At the HSE06@PBE level, a sheet of Sb2Se2Te [R3m] (1 layer) (remark: doubtful) shows an EA of 4.5 eV.
Measurements on HfO2 (phase not stated) find an electron affinity of 2.5 eV. According to HSEsol, the (001) surface of monoclinic HfO2 [P21/c] (7.8 Å film) (remark: doubtful: the cells may differ in a second way, such as a distortion that only some of them made, so their differences needn't come from the stated change) has an EA of 2.6 eV.
According to PBEsol+D3(BJ), Al₃InAsSb₃(112̄0) [R3m] (4.3-Å-thick slab) has an EA of 3.5 eV.
According to TPSS, a 2D sheet of GaSe (gallium selenide) has an EA of 3.9 eV.
At the HSEsol level, the (100) surface of Pb4SnS5 [I4/mmm] (8.5 Å film) shows an EA of 3.2 eV.
According to HSE06@PBE, GeSi₅(010) [Imm2] (H-capped slab of thickness 5.8 Å) has an EA of 3.0 eV.
According to HSE06, a sheet of BiSb3Se2Te4 [Cm] (1 layer) has an EA of 4.2 eV.
According to PBEsol, ordered Mg₀.₈Zn₀.₂O(100) [C2/m] (4.3-Å-thick slab) has an EA of 3.9 eV.
At the PBEsol level, ordered Mg₀.₇₅Zn₀.₂₅O(112̄0) [R3̄m] (4.5-Å-thick slab) shows an EA of 3.7 eV.
At the r2SCAN level, monoclinic lithium metaborate(010) (6.6-Å-thick slab) shows an EA of 0.7 eV.
At the PBE level, the (11-20) surface of BaTaSbO6 [P312] (8.1 Å film) shows an EA of 4.8 eV.
At the PBE+rVV10L level, 2H-silicon carbide(101̄0) (H-capped slab of thickness 10.7 Å) shows an EA of 2.3 eV.
At the HSE06 level, the (11-20) surface of LaCuOS [P-6m2] (8.0 Å film) shows an EA of 1.4 eV.
At the PBE level, a sheet of MgIn2Se4 [R-3m] (1 layer) shows an EA of 4.4 eV.
In the lab, the (110) surface of ZnS (F-43m) shows an electron affinity of 3.8 eV ((110) face, photoemission ionisation energy minus band gap). According to HSE06@PBE, zinc-blende ZnS(110) (7.7-Å-thick slab) has an EA of 3.4 eV.
At the PBE level, a (001) surface slab of GeO₂ (germanium dioxide) (approx. thickness 11 Å, Se instead of the outermost O) shows an EA of 5.1 eV.
At the LDA level, B₂NP(112̄0) [R3m] (7.2-Å-thick slab) shows an EA of 5.1 eV.
According to PBEsol+D3, a 2D sheet of ZnGeCl₆ [C2] (2 monolayers) has an EA of 4.9 eV.
According to PBE+D3(BJ), a 2D sheet of Sb₂Te₃ (antimony telluride) [R3̄m] (2 monolayers) has an EA of 4.3 eV.
According to PBEsol, a (112̄0) surface slab of KCaCO₃F (approx. thickness 8 Å, S instead of the outermost O) has an EA of 2.1 eV.
At the rSCAN level, a 2D sheet of InCl (indium(I) chloride) shows an EA of 2.5 eV.
According to optB88-vdW, c-silicon(001) (H-capped slab of thickness 5.5 Å) has an EA of 3.3 eV.
According to r2SCAN+rVV10, a 2D sheet of HSnPO₃ [Cc] (2 monolayers) has an EA of 2.2 eV.
According to LDA, the (001) surface plane of anhydrite (calcium sulfate) (7.0-Å-thick slab) has an EA of 2.0 eV.
Experimentally, SrSe (Fm-3m) has an electron affinity of 1.77 eV (temperature dependence of conductivity and thermionic emission). At the HSE06@PBE level, rock-salt strontium selenide(110) [Fm3̄m] (15.4-Å-thick slab) shows an EA of 2.0 eV.
According to PBEsol, the (010) surface of GaAlNP [Cm] (3.5 Å film) has an EA of 3.2 eV.
At the PBEsol level, ilmenite cadmium titanate(101̄1) [R3̄] (17.4-Å-thick slab) shows an EA of 3.5 eV.
At the PBEsol level, a 2D sheet of W₃SeS₅ (remark: doubtful) shows an EA of 3.9 eV.
At the HSE06@PBE level, Ga₃PAs₂(100) [I4̄m2] (5.9-Å-thick slab) shows an EA of 4.7 eV.
According to r2SCAN, the (100) surface of SiGe [C2/m] (12.8 Å film, hydrogen-capped) has an EA of 3.6 eV.
At the PBE+D2 level, a 2D sheet of Sb₂SeTe₂ [R3̄m] (3 monolayers) (remark: doubtful) shows an EA of 4.2 eV.
According to r2SCAN+D3(BJ), a 2D sheet of ordered GaTe₀.₅Se₀.₅ [R3m] (3 monolayers) (remark: doubtful) has an EA of 3.7 eV.